[r²SCAN] AgMnAlTe3 (P1) (remark: doubtful): mean electron effective mass = 0.28 m_e
[PBEsol+D3(BJ)] NaSbSe₂ (R3̄m), under biaxial strain of +1.5% in the (112̄0) plane: volume = 25 Å³/atom
[LDA+SOC] NaCeSe₂ (R3̄m): net magnetic moment = 0.2 μB/atom
[SOGGA] CsSrH₂F (P4/mmm): shear modulus (Hill average) = 17.66 GPa, Young's modulus (Hill average) = 43.44 GPa, elastic constant C11 = 49.52 GPa, elastic constant C12 = 5.57 GPa, elastic constant C13 = 11.88 GPa
[PET-OMat-S (machine-learned potential)] V₃Co₆Zn₂Ga (Immm): bulk modulus = 193 GPa
[LC-ωPBE] CsLi₂LaI₆ (R3): calculated band gap = 9.3 eV
[r²SCAN] CdHgZn₂Te₄ (P4̄m2): calculated band gap = 0.9 eV
[r²SCAN] Ru₇Ir (Cmm2): density = 13.76 g/cm³, mean distance to the nearest neighbour = 2.644 Å, lattice constant a = 5.418 Å, lattice constant b = 8.549 Å, lattice constant c = 4.688 Å, mean distance from the Ir site to its 12 nearest neighbours = 2.680 Å
[PET-MAD-S 1.6 (machine-learned potential)] chalcopyrite AgInTe₂: volume = 34 Å³/atom; vs measured: volume 33.02 Å³/atom (diffraction)
[HSE03] MoNiAl₂ (Fm3̄m): calculated band gap = 0.0 eV
[PBEsol] LiSi2P3 (Imm2), +2.25% shear strain between [001] and [100]: lowest optical phonon at the zone centre (negative if imaginary) = 81.85 cm⁻¹
[r²SCAN] Ba₂ZnF₆ (P3̄m1), under uniaxial strain of +1.5% in the [0001] direction: static dielectric constant = 13
[PBEsol] Al₂BP₂As (P3m1): elastic constant C13 = 50.32 GPa, elastic constant C33 = 217.6 GPa, elastic constant C44 = 45.82 GPa, Poisson's ratio (Hill average) = 0.257, Vickers hardness (empirical estimate) = 8.264 GPa, longitudinal speed of sound in a polycrystal = 7.395 km/s
[PBEsol] ScIrPdIn (I4̄m2): calculated band gap = 0.0 eV
[r²SCAN] Hf₃PbO₈ (Immm): static dielectric constant = 24
[SOGGA] BaCoIn₃ (Pm3̄m): bulk modulus = 66 GPa